DFT results

At the rev-vdW-DF2 level, Re4Se3Te5 (P3m1) shows a mean atomic volume of 23.8 Å³ per atom.
According to DFT-PBEsol, HgPtAs (P4/nmm) (at 1.5 GPa) has a mean atomic volume of 18.1 Å³ per atom.
At the DFT-r2SCAN level, LaPd2Ge2 (I4/mmm) (at 6 GPa) shows a mean atomic volume of 18.6 Å³ per atom.
According to DFT-PBEsol, YInAlN3 (P4mm) has a mean atomic volume of 12.1 Å³ per atom.
According to SevenNet-0 (machine-learned potential), In4Al4NP7 (Cm) has a mean atomic volume of 22.0 Å³ per atom.
At the PET-OMat-S (machine-learned potential) level, cubic perovskite caesium tin chloride shows a mean atomic volume of 35.8 Å³ per atom. As measured, it has a volume of 33.35 Å³/atom (diffraction).
According to DFT-PBE, lunar caustic (R3m) has a mean atomic volume of 13.4 Å³ per atom. In experiments on AgNO3 (Pbca), the volume is 12.97 Å³/atom (diffraction).
At the PET-MAD-S 1.6 (machine-learned potential) level, Hf3ZrO8 (Pmm2) (-1% uniaxial strain along [001]) shows a mean atomic volume of 11.1 Å³ per atom.
According to DFT-PBEsol, Al7P3As2Sb2 (R3m) (-4.5% biaxial strain in the (0001) plane) has a mean atomic volume of 22.0 Å³ per atom.
At the DFT-PBEsol level, MnAsO3 (R3m) shows a mean atomic volume of 12.5 Å³ per atom.
At the SevenNet-l3i5 (machine-learned potential) level, RuCoNiSi6 (P3m1) shows a mean atomic volume of 13.6 Å³ per atom.
According to DFT-r2SCAN, W3Mo5N8 (C2/m) (+2% uniaxial strain along [001]) has a mean atomic volume of 10.1 Å³ per atom.